Simulation summary

At the HSE06 level, Tl2OsO5 in Pnma shows a calculated band gap of 1.8 eV. According to r²SCAN, Ni9Cu3Zn4N4 in Pm-3m has a calculated band gap of 0.0 eV. According to HSE06, Ag3Al2Si3BO12 in Cc has a calculated band gap of 4.1 eV. According to DD-RSH-CAM with spin-orbit coupling, SrAgSeF in P4/nmm has a calculated band gap of 2.7 eV. At the r²SCAN level, MoPt8 in I4/mmm shows a calculated band gap of 0.0 eV. At the HSE06 level, magnesium ditantalate (MgTa2O6) in Pbcn shows a calculated band gap of 5.8 eV. In the lab, MgTa2O6 (P42/mnm) shows an optical gap of 4.28 eV (at an unstated temperature, from the absorption edge in transmission, on a single crystal). At the r²SCAN level, Hf3Pt2CuIn2Sb in I-4m2 shows a calculated band gap of 0.4 eV. According to r²SCAN, Mg11V10O21 in Cm has a calculated band gap of 1.7 eV.